Calculated properties

1. Ni6SiSe4 (I4/mmm, No. 139): r2SCAN+rVV10 density 6.45 g/cm³, cohesive energy 4.42 eV/atom, states at Fermi level 0.601 per eV per atom
2. Sc3Pt5 (P4/mmm, No. 123): DFT (PBE) formation energy -1.1 eV per atom
3. AgLa2O4 (I4/mmm, No. 139): HSE06 hybrid DFT formation energy -2.5 eV per atom
4. 2H-tungsten diselenide: r2SCAN+rVV10 volume 21 Å³ per atom [lab value: volume 20.26 Å³/atom (diffraction)]
5. RbCuBr4 (P21/c): r2SCAN+rVV10 calculated band gap 0.7 eV
6. lutetium oxyfluoride (P4/nmm, No. 129): r2SCAN meta-GGA volume 13 Å³ per atom
7. YZnPO (R-3m): HSE06 hybrid DFT calculated band gap 2.0 eV
8. Cs4HgSb2 (R-3m, No. 166): r2SCAN+rVV10 volume 53 Å³ per atom
9. ordered Sr0.4Ca0.6N2 (I4/mmm, No. 139): r2SCAN meta-GGA net magnetic moment 0.0 μB per atom
10. NaAl3P2Se2 (P-4m2, No. 115), temperature: 300, doping: 20: a relaxation time of 10 fs in r2SCAN with spin-orbit coupling peak power factor with electrons at 300 K for 10 fs 4.4 μW/(cm K²), peak power factor with holes at 300 K for 10 fs 35.6 μW/(cm K²)
11. Tl2InBr3 (Amm2, No. 38): r2SCAN+rVV10 net magnetic moment 0.0 μB per atom
12. VNBr2 (Imm2, No. 44): r2SCAN+rVV10 calculated band gap 0.7 eV